In experiments on GaTe (P63/mmc), the smallest direct gap is 1.45 eV (film, optical transmission). GLLB-SC gives a two-dimensional crystal of GaTe in R3m (2 layers) a calculated direct gap E$_g$,dir of 1.885 eV.
optB88-vdW gives the TiHfO$_4$(100) surface in I$\bar{4}$m2 (7.8 Å film) a calculated direct gap E$_g$,dir of 3.293 eV.